| formula | space group | method | result | measured |
|---|---|---|---|---|
| CoTeO4 | P21/c, monoclinic | HSE06 | calculated minimum direct band gap 1.78 eV | band gap 2.42 eV (dirutile-type monoclinic, optical absorption spectroscopy) |
| B1 aluminium nitride | - | PBEsol | net magnetic moment μ 0.00 μ_B/atom | - |
| hexagonal Mn3Ge | - | r2SCAN | μ₀M (noncollinearity allowed) 0.00 T; energy gain of the most stable spin configuration, collinear or otherwise, over ferromagnetic alignment 201 meV per magnetic atom | - |
| TiY6F22 | P-1, triclinic | HSE06 | calculated minimum direct band gap 6.09 eV | - |